delafossite PdCoO2 (R-3m)
functional: PBE
lattice constant a: 2.861 Å
lattice constant c: 17.85 Å
density: 7.769 g/cm³
mean distance to the nearest neighbour: 1.937 Å
shortest distance between two atoms: 1.912 Å
measured: a = 2.83, c = 17.73 Å (3R delafossite, 300 K)

Li2ScAg2 (C2/m)
functional: PBEsol
lattice constant a: 8.974 Å
lattice constant b: 4.096 Å
lattice constant c: 6.228 Å

ordered GaP0.25As0.75 (Amm2)
functional: PBE
lattice constant a: 4.023 Å
lattice constant b: 8.040 Å
lattice constant c: 11.36 Å

In2GaAsSb2 (P3m1)
functional: PBE
lattice constant a: 4.491 Å
lattice constant c: 11.00 Å

MgZnO2 (Cmmm), under +1.6% of biaxial strain in the (001) plane ({001} on the underlying tetragonal axes)
functional: PBE
lattice constant a: 7.994 Å
lattice constant b: 8.017 Å
lattice constant c: 3.253 Å

NaAg3Cl2Br2 (P4mm)
functional: PBE
lattice constant a: 4.059 Å
lattice constant c: 11.57 Å

Co (Fm-3m)
functional: PBE
lattice constant a: 3.520 Å
density: 8.973 g/cm³
mean distance to the nearest neighbour: 2.489 Å
shortest distance between two atoms: 2.489 Å
measured: a = 3.544 Å (γ (β), face-centered cubic), density 8.7 g/cm³ (β, fcc (A1), 291 K)

CsSi (I4_1/acd), K_{Cs} defect (12-fold site), 1 in 16
functional: PBEsol
lattice constant a: 11.16 Å
lattice constant c: 18.18 Å
mean distance from the doped site to its 12 nearest neighbours: 3.755 Å
change in volume per atom: -0.964 %

InGa5As2Sb4 (P3m1), Si_{As} defect (next to 4 Ga), 1 in 6
functional: r2SCAN
lattice constant a: 4.277 Å
lattice constant c: 20.96 Å
mean distance from the doped site to its 4 nearest neighbours: 2.462 Å
change in volume per atom: -0.624 %

InBi, thin film exposing the (100) face, about 12 Å thick
functional: PBEsol
lattice constant a: 4.863 Å
lattice constant b: 4.889 Å
mean distance to the nearest neighbour: 3.098 Å
height between the outermost atoms: 9.683 Å

Fe3Al, thin film exposing the (110) face, about 8 Å thick
functional: PBE
lattice constant a: 4.071 Å
lattice constant b: 5.758 Å
mean distance to the nearest neighbour: 2.458 Å
height between the outermost atoms: 6.539 Å

GaAlNAs (R3m)
functional: PBE
lattice constant a: 3.546 Å
lattice constant c: 18.26 Å

AuAl (P2_1/m)
functional: PBE
lattice constant a: 6.342 Å
lattice constant b: 3.481 Å
lattice constant c: 6.389 Å
density: 10.54 g/cm³
mean distance to the nearest neighbour: 2.619 Å
β of the conventional cell: 90.23 °
measured: density 10.7 g/cm³ (monoclinic B31)

ordered Mg0.5Zn0.5Te (P3m1), In_{Zn} defect, under -0.8% of biaxial strain in the (0001) plane, 25% In
functional: PBEsol
lattice constant a: 4.365 Å
lattice constant c: 7.528 Å
mean distance from the doped site to its 4 nearest neighbours: 2.905 Å
change in volume per atom: 2.535 %

YAlO3 (Imma), Zr_{Y} defect, 1 in 8
functional: PBEsol
lattice constant a: 5.217 Å
lattice constant b: 7.375 Å
lattice constant c: 5.236 Å
mean distance from the doped site to its 5 nearest neighbours: 2.225 Å
change in volume per atom: -0.267 %

zinc blende AlP (F-43m)
functional: PBEsol
lattice constant a: 5.470 Å
density: 2.352 g/cm³
mean distance to the nearest neighbour: 2.369 Å
mean distance from P to its 4 nearest neighbours: 2.369 Å
measured: a = 5.463 Å (zincblende, 300 K), density 2.4 g/cm³ (cubic, 300 K)

ordered InSe0.5S0.5 (Pmn2_1)
functional: PBE
lattice constant a: 4.087 Å
lattice constant b: 4.941 Å
lattice constant c: 10.86 Å
density: 5.159 g/cm³
mean distance to the nearest neighbour: 2.587 Å
shortest distance between two atoms: 2.544 Å

CaPdPb (P-62m), Au_{Pd} defect (next to 3 Ca and 6 Pb), 16.7% Au
functional: PBEsol
lattice constant a: 7.928 Å
lattice constant c: 3.784 Å
mean distance from the doped site to its 9 nearest neighbours: 3.004 Å
change in volume per atom: 1.323 %

Pt2Mo-type MoNi2
functional: PBEsol
lattice constant a: 2.590 Å
lattice constant b: 3.613 Å
lattice constant c: 7.616 Å
density: 9.938 g/cm³
mean distance to the nearest neighbour: 2.519 Å
shortest distance between two atoms: 2.519 Å

Cd4Mg2S5Te (P3m1)
functional: PBE
lattice constant a: 4.225 Å
lattice constant c: 20.71 Å

Cd6S3Te2Se (P31m), Br_{S} defect, 1 in 9
functional: PBE
lattice constant a: 7.681 Å
lattice constant c: 7.197 Å
mean distance from the doped site to its 4 nearest neighbours: 3.008 Å
change in volume per atom: 2.700 %

tetradymite-type Bi2Se2Te, Ge_{Bi} defect, 1 in 14
functional: PBE+D3(BJ)
lattice constant a: 4.203 Å
lattice constant c: 29.05 Å
mean distance from the doped site to its 6 nearest neighbours: 2.898 Å
change in volume per atom: -1.644 %

Hf3S5Se (P3m1)
functional: PBE+D3(BJ)
lattice constant a: 3.618 Å
lattice constant c: 17.43 Å

ordered CuIn0.25Ga0.75O2 (P-3m1), Cl_{O} defect (site 3 of 4), 4.17% Cl
functional: PBEsol
lattice constant a: 3.052 Å
lattice constant c: 23.13 Å
mean distance from the doped site to its nearest neighbour: 2.131 Å
change in volume per atom: 0.951 %